First-principles data

compound & experiment & method & volume [Å3/atom] \\
\hline
CsCl-type ScAu & volume 19.14 Å³/atom (diffraction) & r²SCAN & 19.4 \\